DFT results

TiMnO3 (space group R3c), at 2.5 GPa
functional: DFT-PBEsol
calculated smallest direct gap: 0.800 eV

BI3 (boron iodide) (space group P63/m), at 2 GPa
functional: N12-SX
calculated smallest direct gap: 3.464 eV

Be2SnGePAs3 (space group P1), at 0.5 GPa
functional: hybrid DFT (HSE06)
calculated smallest direct gap: 1.621 eV
hole mass (harmonic mean over directions): 0.205 m_e

Rb2KAg3Bi2 (space group R-3m)
functional: DFT (r2SCAN)
calculated smallest direct gap: 1.602 eV

alpha-NbO2 (space group I41/a)
functional: hybrid DFT (HSE06)
calculated smallest direct gap: 1.605 eV
shear modulus (Hill average): 99.71 GPa
Young's modulus (Hill average): 263.2 GPa
elastic constant C11: 430.1 GPa
elastic constant C12: 108.4 GPa
elastic constant C13: 176.6 GPa
measured: shear modulus = 97.19 GPa (tetragonal, 296 K, Hill average from single-crystal constants, ultrasonic pulse), C11 = 433 GPa (single crystal, 293 K), C12 = 93 GPa (single crystal, 293 K), C13 = 171 GPa (low-temperature phase (distorted rutile), single crystal, low temperature)

C3H6MoN2O6 (space group P21/m)
functional: DD-RSH-CAM
calculated smallest direct gap: 6.000 eV

CaSiF6 (calcium fluorosilicate) (space group R-3), +2% uniaxial strain along [0001], other dimensions held
functional: vdW-DF2
calculated smallest direct gap: 7.119 eV

LiNbO3-type ZnGeO3 (space group R3c)
functional: DD-RSH-CAM
calculated smallest direct gap: 4.916 eV
median energy of the optical transitions: 13.35 eV

Ba3SSe2 (space group P-3m1), +2% biaxial strain in the (11-20) plane, other dimensions held
functional: hybrid DFT (HSE06)
calculated smallest direct gap: 3.142 eV
energy relative to the unstrained cell: 7.595 meV/atom
mean in-plane stress, positive in tension: 1.719 GPa

C24H16S2 (space group P21/c), at 0.5 GPa
functional: DD-r2SCANH
calculated smallest direct gap: 3.313 eV

Al2O3 (aluminum oxide) (space group Pnma)
functional: DFT (r2SCAN)
calculated smallest direct gap: 4.467 eV
measured: Al2O3 (corundum, R-3c): band gap = 9.1 eV (300 K, normal-incidence specular reflectance)

B5PAs4 (space group R3m)
functional: GW (G0W0 from r2SCAN)
calculated smallest direct gap: 3.443 eV

Ga3AlSe3S (space group P3m1), -1.5% biaxial strain in the (0001) plane
functional: rev-vdW-DF2
calculated smallest direct gap: 1.376 eV

CH4N2O (space group Pnma)
functional: evGW0@r2SCAN
calculated smallest direct gap: 8.223 eV

SrHfO3 (strontium hafnate) (space group P63mc), at 15 GPa
functional: hybrid DFT (HSE06)
calculated smallest direct gap: 3.996 eV
measured: SrHfO3 (Pnma): band gap = 6.1 eV (film, spectroscopic ellipsometry)

C6H16O14 (space group P-1), at 1 GPa
functional: HLE16
calculated smallest direct gap: 6.679 eV